Simulation summary

| compound | space group | system | theory | remark | result | experimental value |
|---|---|---|---|---|---|---|
| trigonal GaAlAs2 | P3m1 | - | GFN1-xTB (tight binding) | without LO-TO splitting | highest zone-center phonon 321 cm-1 | - |
| rhombohedral K4PbP2 | R-3m | - | DFT (PBEsol) | - | volume 37.0 Å³/atom | - |
| scheelite-type potassium pertechnetate | - | - | hybrid DFT (HSE06) | - | theoretical smallest direct gap 4.753 eV | - |
| hexagonal AlN (aluminum nitride) | P6_3/mmc | - | rev-vdW-DF2 | - | theoretical smallest direct gap 2.595 eV | AlN (F-43m): smallest direct gap 5.93 eV (film, spectroscopic ellipsometry) |
| 1T-vanadium ditelluride | - | on the lattice of PtTe2 | DFT (PBE) | - | density of states within about 0.2 eV of the Fermi level 1.328 states/eV per atom; spin polarisation near the Fermi level 67.26 %; largest spin moment on one atom 1.595 μB | - |
| Cu4SnAs10 | R3m | - | DFT (PBE) | - | density 5.376 g/cm³; mean distance to the nearest neighbour 2.413 Å; lattice constant a 7.897 Å; lattice constant c 19.25 Å; mean distance from the As site to its first shell of neighbours 2.418 Å | - |
| tetragonal TiVO4 | I-4m2 | +1% uniaxial strain along [001] | revTPSS | - | magnetic moment 0.17 μB/atom | - |
| orthorhombic HfSn2SiO8 | Cmmm | -1.5% biaxial strain in the (001) plane | HSE06@PBE | - | theoretical band gap 4.27 eV | - |